Computed values

Within r2SCAN+rVV10, NbSCl3 (space group C2/c, #15) is found to have a volume per atom of 24.5 Å³/atom. MgMn2As2 (space group P-4m2) was studied in DFT (r2SCAN), where its volume per atom equals 21.7 Å³/atom. InLuTl2Se4 (space group I-42m, #121) was studied in r2SCAN+rVV10, where its volume per atom equals 28.0 Å³/atom. Within DFT (r2SCAN), MgNiN (space group P4/mmm) is found to have a volume per atom of 11.4 Å³/atom. Ca4Ni3C5 (space group C2/m) (no spin) was studied in DFT (r2SCAN), where its volume per atom equals 16.5 Å³/atom. Within DFT (PBE), CsZn2F5 (space group Fdd2) is found to have a volume per atom of 18.5 Å³/atom. Os2MgO6 (space group P312, #149) was studied in DFT (r2SCAN), where its volume per atom equals 10.3 Å³/atom. BiCaF6 (space group R-3, #148) was studied in DFT (r2SCAN), where its volume per atom equals 17.6 Å³/atom. TcFe2MnO6 (space group R32, #155) was studied in r2SCAN+U, where its volume per atom equals 10.7 Å³/atom. Within r2SCAN+U, Ti6MnTeO16 (space group Cmm2, #35) is found to have a volume per atom of 10.8 Å³/atom. BaKP (space group F-43m, #216) was studied in DFT (r2SCAN), where its volume per atom equals 37.1 Å³/atom. Within r2SCAN+rVV10, SnCs2GeI6 (space group I4/m, #87) is found to have a volume per atom of 43.5 Å³/atom. BeMgSiO4 (space group I-4, #82) was studied in DFT (PBE), where its volume per atom equals 10.5 Å³/atom. AlGaCdTe4 (space group I-4, #82) was studied in DFT (r2SCAN), where its volume per atom equals 32.7 Å³/atom. Within r2SCAN+rVV10, hexagonal GST225 is found to have a volume per atom of 30.8 Å³/atom. Within hybrid DFT (HSE06), K7As3 (space group R3m, #160) is found to have a volume per atom of 34.7 Å³/atom. Within DFT (PBE), moly disilicide (space group C222, #21) is found to have a volume per atom of 13.6 Å³/atom. Experiment gives MoSi2 (I4/mmm) a volume of 13.42 Å³/atom (diffraction). MgRuSi (space group P4/nmm) was studied in DFT (r2SCAN), where its volume per atom equals 16.7 Å³/atom. Within r2SCAN+rVV10, RbTe6 (space group C2/c, #15) is found to have a volume per atom of 35.8 Å³/atom. AcLaN3 (space group I213, #199) was studied in DFT (r2SCAN), where its volume per atom equals 15.9 Å³/atom. Sn2Zn2LaBa (space group P-3m1, #164) was studied in DFT (r2SCAN), where its volume per atom equals 29.0 Å³/atom. Mo3Y2Si4 (space group P21/c, #14) was studied in DFT (PBE), where its volume per atom equals 16.9 Å³/atom. Within DFT (r2SCAN), Cu5Na2S5 (space group R3m, #160) is found to have a volume per atom of 17.1 Å³/atom. SnFe3Sb2 (space group Cmmm, #65) was studied in DFT (PBEsol), where its volume per atom equals 16.9 Å³/atom. Within DFT (PBE), molybdenum iron boride (space group P4/mbm, #127) is found to have a volume per atom of 10.5 Å³/atom. As measured, it has a volume of 10.60 Å³/atom (diffraction). Within r2SCAN+rVV10, CoLiK2Br6 (space group P-3m1, #164) is found to have a volume per atom of 27.4 Å³/atom. Within DFT (PBE), C14 Laves phase Ni2U is found to have a volume per atom of 14.5 Å³/atom. Measurements on it find a volume of 14.69 Å³/atom (diffraction). Within DFT (r2SCAN), In3Ho5 (space group P4/mbm, #127) is found to have a volume per atom of 28.2 Å³/atom. thallium calcium bromide (space group Pnma, #62) was studied in r2SCAN+rVV10, where its volume per atom equals 31.4 Å³/atom. Within DFT (r2SCAN), CoFeYH6 (space group R3m, #160) is found to have a volume per atom of 7.9 Å³/atom. calcite-type iron(III) borate (space group R-3c, #167) was studied in DFT (r2SCAN), where its volume per atom equals 8.9 Å³/atom. As measured, it has a volume of 8.95 Å³/atom (diffraction). Within DFT (r2SCAN), TiNa2Ge2O7 (space group P-1, #2) is found to have a volume per atom of 12.4 Å³/atom.